Calculated properties

When orthorhombic La3AlO6 (No. 36) is calculated with DD-RSH-CAM, the calculated largest gap near E_F is 7.239 eV and the calculated HOMO-LUMO gap is 7.239 eV.
We ran HSE06 hybrid DFT on Te substituting for S (next to 1 Ag, 2 Cr and 1 Ti) in AgCrTiS4 (I212121) (1 in 16) and found that its calculated largest gap near E_F is 0.494 eV, its calculated HOMO-LUMO gap is 0.494 eV, its total magnetization of the cell is 12 μB and its max. atomic spin moment m_s is 2.944 μB.
When the neutral Cd self-interstitial in triclinic Cd5HgS4Te2 (No. 1) (24-atom cell) is calculated with mTASK, the calculated largest gap near E_F is 1.355 eV and the calculated HOMO-LUMO gap is 1.355 eV.
When a neutral Li interstitial in KMgH9C2O10 (P-1) (46-atom cell) is calculated with HSE06 hybrid DFT, the calculated largest gap near E_F is 3.518 eV, the calculated HOMO-LUMO gap is 2.403 eV, the total magnetization of the cell is 1 μB and the max. atomic spin moment m_s is 0.268 μB.
We ran HSE06 hybrid DFT on Cu incorporated on the Ag sublattice in monoclinic AgZnGaS3 (No. 8) (1 in 6) and found that its calculated largest gap near E_F is 1.909 eV and its calculated HOMO-LUMO gap is 1.909 eV.
We ran DFT (PBEsol) on B incorporated on the Ge sublattice in spinel nickel orthogermanate (1 in 4) (remark: doubtful: the moment doesn't fit the electron count, so bands are partly filled on this k-mesh) and found that its calculated largest gap near E_F is 0.277 eV and its calculated HOMO-LUMO gap is 0.000 eV.
We ran GW (G0W0@r²SCAN) on orthorhombic InVO4 (indium orthovanadate) (No. 63) and found that its calculated largest gap near E_F is 5.524 eV and its calculated HOMO-LUMO gap is 5.524 eV.
When orthorhombic Ba2MgP2 (No. 36) is calculated with HSE06 hybrid DFT, the calculated largest gap near E_F is 1.606 eV and the calculated HOMO-LUMO gap is 1.606 eV.
We ran HSE06 hybrid DFT on Br incorporated on the O sublattice (2-fold site) in palmierite-type Ba3Nb2O8 (1 in 16) and found that its calculated largest gap near E_F is 4.508 eV, its calculated HOMO-LUMO gap is 0.846 eV, its total magnetization of the cell is 1 μB and its max. atomic spin moment m_s is 0.665 μB.
When a neutral vacancy on the Y sublattice in rhombohedral Na2YTlBr6 (No. 146) (40-atom cell) is calculated with DFT-LDA, the calculated largest gap near E_F is 2.801 eV and the calculated HOMO-LUMO gap is 0.000 eV.
We ran GAM on cubic barium metastannate (No. 221) and found that its calculated largest gap near E_F is 1.022 eV and its calculated HOMO-LUMO gap is 1.022 eV. As measured, it has a band gap of 2.99 eV (cubic perovskite, single crystal, 297 K, indirect, optical transmission).
We ran rev-vdW-DF2 on a neutral vacancy on the Se sublattice (site 4 of 7) in trigonal HfSn3SSe7 (No. 156) (36-atom cell) and found that its calculated largest gap near E_F is 0.300 eV and its calculated HOMO-LUMO gap is 0.300 eV.
We ran HSE06 hybrid DFT on rhombohedral MgPb3Se2Te2 (No. 160) and found that its calculated largest gap near E_F is 0.946 eV and its calculated HOMO-LUMO gap is 0.946 eV.
We ran HSE06 hybrid DFT on Ca incorporated on the K sublattice in monoclinic K2Na3AuO4 (No. 12) (1 in 6) and found that its calculated largest gap near E_F is 2.381 eV, its total magnetization of the cell is 1 μB and its max. atomic spin moment m_s is 0.222 μB.
When Cl incorporated on the S sublattice in hexagonal In4Se3S (No. 186) (1 in 6) is calculated with HSE06+D3(BJ), the calculated largest gap near E_F is 0.947 eV.
When Mn incorporated on the vanadium sublattice in rhombohedral TiVO3 (No. 161) (1 in 8) is calculated with LAK, the calculated largest gap near E_F is 0.496 eV and the calculated HOMO-LUMO gap is 0.496 eV.
We ran r2SCAN meta-GGA on Sn incorporated on the Ga sublattice in wurtzite gallium monophosphide (1 in 18) and found that its calculated largest gap near E_F is 1.405 eV and its calculated HOMO-LUMO gap is 0.000 eV. In experiments on GaP (P63mc), the band gap is 2.19 eV (nanostructure, film, 10 K, photoluminescence excitation).
We ran HSE06 hybrid DFT on Pb incorporated on the Ga sublattice (site 2 of 2) in monoclinic Ga3AlAs2Sb2 (No. 5) (1 in 12) and found that its calculated largest gap near E_F is 0.415 eV and its calculated HOMO-LUMO gap is 0.000 eV.
When monoclinic MgSn3Zn2O6 (No. 8) is calculated with rVV10, the calculated largest gap near E_F is 1.355 eV and the calculated HOMO-LUMO gap is 1.355 eV.
We ran HSE06 hybrid DFT on the neutral Cl self-interstitial in tetragonal Cs2BiCl5 (No. 107) (32-atom cell) and found that its calculated largest gap near E_F is 3.233 eV, its calculated HOMO-LUMO gap is 0.897 eV, its total magnetization of the cell is 1 μB and its max. atomic spin moment m_s is 0.173 μB.
We ran AM05 on Pb incorporated on the Sn sublattice in hexagonal RbSnBi (No. 186) (1 in 8) and found that its calculated largest gap near E_F is 0.223 eV and its calculated HOMO-LUMO gap is 0.223 eV.
We ran rev-vdW-DF2 on S substituting for Se (site 2 of 2) in ZrSe2 (P63mc) (1 in 16) and found that its calculated largest gap near E_F is 0.343 eV and its calculated HOMO-LUMO gap is 0.343 eV. Experiment gives undoped ZrSe2 (1T, P-3m1) a band gap of 1.1 eV.
We ran r2SCAN meta-GGA on Cd5ZnSTe5 (P3m1) and found that its calculated largest gap near E_F is 0.767 eV and its calculated HOMO-LUMO gap is 0.767 eV.
We ran HSE06@PBE on a neutral C vacancy (site 3 of 5) in SnSi4C5 (Cm) (30-atom cell) and found that its calculated largest gap near E_F is 1.125 eV and its calculated HOMO-LUMO gap is 1.042 eV.
When a neutral vacancy on the Cl sublattice (5-fold site) in monoclinic FrCuCl3 (No. 15) (30-atom cell) is calculated with HSE06 hybrid DFT, the calculated largest gap near E_F is 2.434 eV, the calculated HOMO-LUMO gap is 0.399 eV, the total magnetization of the cell is 5 μB and the max. atomic spin moment m_s is 0.665 μB.
We ran HSE06 hybrid DFT on Hf incorporated on the Sb sublattice in chalcostibite copper antimony disulphide (1 in 8) and found that its calculated largest gap near E_F is 0.806 eV and its calculated HOMO-LUMO gap is 0.000 eV. In the lab, undoped CuSbS2 (Pnma) shows a band gap of 1.5 eV (approximate).
When As incorporated on the S sublattice (site 1 of 3) in trigonal MgZn5S3Te3 (No. 156) (1 in 9) is calculated with HSE06 hybrid DFT, the calculated largest gap near E_F is 1.207 eV and the calculated HOMO-LUMO gap is 0.000 eV.
When Cl substituting for Se (site 2 of 5) in Cd7ZnSe5Te3 (Pm) (1 in 10) is calculated with HSE06 hybrid DFT, the calculated largest gap near E_F is 1.176 eV and the calculated HOMO-LUMO gap is 0.000 eV.
We ran HSE06 hybrid DFT on Lu incorporated on the La sublattice (site 4 of 4) in rhombohedral Ba3La4O9 (No. 146) (1 in 8) and found that its calculated largest gap near E_F is 4.423 eV and its calculated HOMO-LUMO gap is 4.423 eV.
We ran DD-r²SCANH on monoclinic GaAl5P3Sb3 (No. 6) and found that its calculated largest gap near E_F is 1.198 eV and its calculated HOMO-LUMO gap is 1.198 eV.
When a neutral vacancy on the S sublattice (site 2 of 4) in triclinic AuAsS4 (No. 2) (36-atom cell) is calculated with TASK, the calculated largest gap near E_F is 1.174 eV and the calculated HOMO-LUMO gap is 1.174 eV.
When a neutral vacancy on the Cd sublattice (site 2 of 4) in monoclinic Cd4ZnS4Te (No. 8) (30-atom cell) is calculated with r2SCAN meta-GGA, the calculated largest gap near E_F is 0.587 eV and the calculated HOMO-LUMO gap is 0.000 eV.